According to r2SCAN, HfO2 [P42/nmc] has an elastic constant C33 of 317.9 GPa, an elastic constant C44 of 18.00 GPa and a Poisson's ratio (Hill average) of 0.357. Measurements on HfO2 (phase not stated) find a Poisson's ratio of 0.25 (bulk value).

At the PBE level, ScAlN2 [P4/mmm, No. 123] (on the lattice of ScGaN2) shows an elastic constant C33 of 260.4 GPa and an elastic constant C44 of 182.2 GPa.

According to r2SCAN, HgZnTe2 [P-4m2, No. 115] has an elastic constant C33 of 60.50 GPa, an elastic constant C44 of 25.80 GPa, a Poisson's ratio (Hill average) of 0.316, a longitudinal speed of sound in a polycrystal of 3.192 km/s, a transverse speed of sound in a polycrystal of 1.655 km/s and an elastic Debye temperature of 174.1 K.

At the PBE level, ilmenite-type ZnGeO3 [R-3] shows an elastic constant C33 of 237.3 GPa and an elastic constant C44 of 19.21 GPa.

According to r2SCAN, Cd4S3Se [P3m1] has an elastic constant C33 of 89.80 GPa, an elastic constant C44 of 14.10 GPa, a Poisson's ratio (Hill average) of 0.371, a longitudinal speed of sound in a polycrystal of 4.011 km/s, a transverse speed of sound in a polycrystal of 1.816 km/s and an elastic Debye temperature of 205.2 K.

According to PBE, Cu2ScGaO4 [P-3m1, No. 164] has an elastic constant C33 of 395.6 GPa and an elastic constant C44 of 24.08 GPa.

At the LDA level, InAl2P3 [I-4m2, No. 119] shows an elastic constant C33 of 117.2 GPa and an elastic constant C44 of 54.46 GPa.

At the PBE level, tetragonal thallium monoselenide shows an elastic constant C33 of 58.60 GPa, an elastic constant C44 of 5.94 GPa, a Poisson's ratio (Hill average) of 0.317, a longitudinal speed of sound in a polycrystal of 2.071 km/s, a transverse speed of sound in a polycrystal of 1.073 km/s and an elastic Debye temperature of 114.8 K. Experiment gives it a Debye temperature of 180 K (tetragonal).

At the PBE level, PbCd2SSe2 [P-3m1, No. 164] shows an elastic constant C33 of 90.92 GPa, an elastic constant C44 of 27.43 GPa, a Poisson's ratio (Hill average) of 0.316, a longitudinal speed of sound in a polycrystal of 3.608 km/s, a transverse speed of sound in a polycrystal of 1.871 km/s and an elastic Debye temperature of 214.4 K.

At the PBEsol level, BaPbSn2O6 [P4/mmm, No. 123] shows an elastic constant C33 of 287.5 GPa and an elastic constant C44 of 84.89 GPa.

According to PBE, alpha-quartz germanium(IV) oxide [P3221, No. 154] has an elastic constant C33 of 95.05 GPa, an elastic constant C44 of 33.23 GPa, a Poisson's ratio (Hill average) of 0.222, a longitudinal speed of sound in a polycrystal of 4.233 km/s, a transverse speed of sound in a polycrystal of 2.530 km/s and an elastic Debye temperature of 342.6 K. As measured, it has a C33 of 118 GPa (single crystal, Brillouin scattering), a C44 of 37 GPa (single crystal, Brillouin scattering), a longitudinal speed of sound of 4.1 km/s (α-quartz, polycrystal) and a transverse speed of sound of 2.55 km/s (α-quartz, polycrystal). As measured, GeO2 (amorphous, vitreous) has a Poisson's ratio of 0.19 (77 K). As measured, GeO2 (rutile, P42/mnm) has a Debye temperature of 773.3 K (293 K, from elastic constants, Hill average of single-crystal elastic constants, ultrasonic pulse).

According to PBE, Sr3MgNb2O9 (strontium magnesium niobate) [P-3m1, No. 164] has an elastic constant C33 of 248.1 GPa, an elastic constant C44 of 72.27 GPa, a Poisson's ratio (Hill average) of 0.259, a longitudinal speed of sound in a polycrystal of 6.781 km/s, a transverse speed of sound in a polycrystal of 3.866 km/s and an elastic Debye temperature of 541.8 K.